First-principles data

crystal	space group	system	experiment	method	remark	result
Sr2Cr3O3S2	Pbam	-	-	PBEsol	-	volumetric mass density 4.988 g/cm^3; average nearest-neighbor distance 2.250 Å; unit cell dimension a 7.398 Å; b-axis length 9.956 Å; cell length c 4.008 Å; mean first-shell distance at the Cr site 2.004 Å
ZnV2O4	I41/amd	-	ordered moment 0.65 μB (for V, 1.8 K, neutron powder diffraction)	r2SCAN	-	N(E) within ~0.4 eV of EF 0.459 states/eV per atom; maximum local spin moment 1.730 μB
AuAgCu2In2	P3m1	-	-	r2SCAN	-	unit cell dimension a 4.562 Å; cell length c 5.628 Å; volumetric mass density 10.83 g/cm^3; average nearest-neighbor distance 2.717 Å
C6H4FNO	P21	-	-	HSE06+D3(BJ)	-	theoretical band gap 1.88 eV
BaCo2GaAs	Cmme	non-spin-polarized	-	PBEsol	-	mean atomic volume 19.1 Å3/atom
SnGe5Se5Te	P2/m	-	-	r2SCAN	-	mean atomic volume 23.8 Å3/atom
IrFeZn6	Pmm2	-	-	MACE-MPA-0 (machine-learned potential)	not the ground state	incompressibility 114 GPa
CeLi2In	P4/mmm	-	-	PBEsol	without LO-TO splitting	highest-frequency Γ mode without LO–TO splitting 347 cm⁻¹
Mn2FePtNi2	P3m1	-	-	LDA	-	net spin moment 1.83 μ_B/atom
Na2ZnBr2I2	P1	-	-	PET-MAD-S 1.6 (machine-learned potential)	doubtful: it relaxed to a cell whose proportions differ from the given one's by over 8%	incompressibility 9 GPa
Ca2Ir4GaSi3	P-4m2	-	-	r2SCAN	-	N(E) within ~0.2 eV of EF 0.367 states/eV per atom; Voigt–Reuss–Hill shear modulus 57.83 GPa; E_Hill 155.1 GPa; elastic stiffness constant C11 233.6 GPa; elastic stiffness constant C12 122.3 GPa; elastic stiffness constant C13 129.7 GPa
HfZr2VTe8	P2/m	-	-	rVV10	-	formation energy from the elements -0.66 eV/atom
In2GaP2As	Immm	at 5 gigapascals	-	r2SCAN	-	unit cell dimension a 3.728 Å; b-axis length 5.344 Å; cell length c 11.49 Å; volumetric mass density 6.327 g/cm^3; average nearest-neighbor distance 2.623 Å; shortest In–X distance (X in the first shell) 2.687 Å
Sb2InSn	Cmmm	-	-	rMS-RPBEl	doubtful: it includes the strain energy of another functional's geometry	formation energy from the elements 0.00 eV/atom
LaScOS2	P4/nmm	-	-	PBEsol	-	unit cell dimension a 3.852 Å; cell length c 13.22 Å; volumetric mass density 4.470 g/cm^3; average nearest-neighbor distance 2.392 Å
AgNiS2	P63/mmc	+0.75% equibiaxial strain in (0001)	-	PBEsol	-	N(E) within ~0.2 eV of EF 0.616 states/eV per atom; strain-induced change in total energy 0.776 meV atom⁻¹; direction-averaged in-plane stress σip (positive for tension) 1.073 GPa